RuNi2Ga3 in P4/mmm; r2SCAN; a-axis lattice constant 2.999 Å; c-axis lattice parameter 8.342 Å; volumetric mass density 9.461 g/cm3; mean NN distance 2.525 Å; shortest interatomic distance 2.497 Å
TiCu3S4 in I-42m; r2SCAN; a-axis lattice constant 5.271 Å; c-axis lattice parameter 10.59 Å
ScGa5Al2N8 in Cm, Si substituting for Ga (site 5 of 5), 1 in 10; r2SCAN; a-axis lattice constant 21.40 Å; cell length b 3.198 Å; c-axis lattice parameter 5.546 Å; mean dopant-site bond length (CN = 4) 1.793 Å; relative change in mean atomic volume -0.156 %
La6IrTe2 in P31m; r2SCAN; a-axis lattice constant 8.854 Å; c-axis lattice parameter 4.094 Å
NiCr2Te4 in I41/amd, Mn dopant on a Cr site, substitution level 1/8; PBEsol; a-axis lattice constant 7.672 Å; c-axis lattice parameter 10.88 Å; mean dopant-site bond length (CN = 6) 2.667 Å; relative change in mean atomic volume -0.250 %
Ba4Mg3 in Cmmm, Pb dopant on a Mg site, substitution level 1/12; r2SCAN; a-axis lattice constant 6.792 Å; cell length b 12.04 Å; c-axis lattice parameter 7.438 Å; mean dopant-site bond length (CN = 12) 3.741 Å; relative change in mean atomic volume -0.666 %
LiB6C in Amm2; PBEsol; a-axis lattice constant 4.687 Å; cell length b 8.964 Å; c-axis lattice parameter 5.630 Å; volumetric mass density 2.353 g/cm3; mean NN distance 1.723 Å; mean Li–neighbor distance (12 nearest neighbors) 2.367 Å
In8P6AsSb in Pm; r2SCAN; a-axis lattice constant 7.364 Å; cell length b 4.251 Å; c-axis lattice parameter 14.11 Å
cuprite copper(I) oxide, Be dopant on a Cu site, 3.12% Be-doped; r2SCAN; a-axis lattice constant 4.231 Å; mean dopant-site bond length (CN = 2) 1.520 Å; relative change in mean atomic volume -1.052 %
Ba7Al10 in R-3m; r2SCAN; a-axis lattice constant 6.057 Å; c-axis lattice parameter 49.41 Å
tungsten monoboride in C2/c; r2SCAN; a-axis lattice constant 3.163 Å; cell length b 8.455 Å; c-axis lattice parameter 3.094 Å
calcium metaniobate in C2/m; HSE06; a-axis lattice constant 9.978 Å; cell length b 3.811 Å; c-axis lattice parameter 7.245 Å; volumetric mass density 4.312 g/cm3; mean NN distance 1.906 Å; conventional unit-cell parameter β 115.9 degrees; vs lab value: CaNb2O6 (Pbcn): density 4.72 g/cm³
In2CuAu3Sn3 in P3m1, Zn dopant on an In site (4-fold site), substitution level 1/8; r2SCAN; a-axis lattice constant 4.586 Å; c-axis lattice parameter 11.16 Å; mean dopant-site bond length (CN = 4) 2.699 Å; relative change in mean atomic volume -1.213 %
AgGa3Al in P63mc; PBEsol; a-axis lattice constant 2.966 Å; c-axis lattice parameter 22.08 Å; volumetric mass density 6.793 g/cm3; mean NN distance 2.781 Å; shortest interatomic distance 2.768 Å
Mo3Pt2Cu3 in P-4m2; r2SCAN; a-axis lattice constant 3.886 Å; c-axis lattice parameter 7.462 Å
chalcopyrite zinc tin arsenide, Na dopant on a Zn site, substitution level 1/8; r2SCAN; a-axis lattice constant 5.887 Å; c-axis lattice parameter 11.90 Å; mean dopant-site bond length (CN = 4) 2.684 Å; relative change in mean atomic volume 1.928 %
BiInO3 in R3c; r2SCAN; a-axis lattice constant 5.864 Å; c-axis lattice parameter 14.61 Å; volumetric mass density 8.512 g/cm3; mean NN distance 2.159 Å; mean Bi–neighbor distance (6 nearest neighbors) 2.404 Å
Ti3Cr2N5 in Immm; r2SCAN; a-axis lattice constant 2.983 Å; cell length b 4.212 Å; c-axis lattice parameter 14.83 Å; volumetric mass density 5.660 g/cm3; mean NN distance 2.082 Å; shortest interatomic distance 2.076 Å
chalcopyrite silver aluminium sulfide in I-42d, Ti dopant on an Al site, substitution level 1/8; r2SCAN; a-axis lattice constant 5.711 Å; c-axis lattice parameter 10.48 Å; mean dopant-site bond length (CN = 4) 2.355 Å; relative change in mean atomic volume 0.918 %
HfZrNi2Ge4 in P4mm, Y dopant on a Zr site, substitution level 1/4; r2SCAN; a-axis lattice constant 3.819 Å; c-axis lattice parameter 8.905 Å; mean dopant-site bond length (CN = 12) 2.959 Å; relative change in mean atomic volume 1.600 %
LiH2AsOF6 in Imma, Ag substituting for Li, 1 in 4; HSE06; a-axis lattice constant 7.759 Å; cell length b 10.76 Å; c-axis lattice parameter 6.431 Å; mean dopant-site bond length (CN = 6) 2.494 Å; relative change in mean atomic volume 6.065 %
Cu3VS4 in I-42m; PBEsol; a-axis lattice constant 5.196 Å; c-axis lattice parameter 10.24 Å
Be2La2O5 in C2/c; r2SCAN; a-axis lattice constant 7.534 Å; cell length b 7.350 Å; c-axis lattice parameter 7.432 Å
ThOI2 in R3m, La dopant on a Th site, substitution level 1/7; r2SCAN+D3(BJ); a-axis lattice constant 4.028 Å; c-axis lattice parameter 24.95 Å; mean dopant-site bond length (CN = 3) 2.460 Å; relative change in mean atomic volume 0.839 %
alpha-vanadium(V) oxide; r2SCAN; a-axis lattice constant 3.549 Å; cell length b 11.59 Å; vs lab value: a = 11.51, c = 4.37 Å (single crystal, on the paper's own axes)
Zr2V3Al in R-3m, Sn substituting for Al, 1 in 4; r2SCAN; a-axis lattice constant 5.109 Å; c-axis lattice parameter 13.63 Å; mean dopant-site bond length (CN = 12) 2.910 Å; relative change in mean atomic volume 1.382 %
CsCl-type RhIn in Pm-3m, Cd dopant on a Rh site, substitution level 1/16; r2SCAN; a-axis lattice constant 3.223 Å; mean dopant-site bond length (CN = 8) 2.880 Å; relative change in mean atomic volume 1.750 %
NaSr3TaO6 in R-3c; r2SCAN; a-axis lattice constant 9.789 Å; c-axis lattice parameter 11.58 Å; vs lab value: a = 9.787, c = 11.611 Å (single crystal, single-crystal X-ray diffraction)
arsenic selenide in C2/m, Rh dopant on an As site (6-fold site), substitution level 1/12; r2SCAN+D3(BJ); a-axis lattice constant 13.52 Å; cell length b 3.716 Å; c-axis lattice parameter 9.453 Å; mean dopant-site bond length (CN = 6) 2.504 Å; relative change in mean atomic volume -1.909 %
La4AlSn3 in Pmm2; r2SCAN; a-axis lattice constant 4.412 Å; cell length b 4.827 Å; c-axis lattice parameter 11.94 Å
calcium tin oxide in R-3, Y dopant on a Ca site, substitution level 1/8; r2SCAN; a-axis lattice constant 5.544 Å; c-axis lattice parameter 15.21 Å; mean dopant-site bond length (CN = 6) 2.306 Å; relative change in mean atomic volume 0.912 %
ordered Hg0.25Zn0.75Te in Pmn21; r2SCAN; a-axis lattice constant 8.775 Å; cell length b 7.598 Å; c-axis lattice parameter 7.229 Å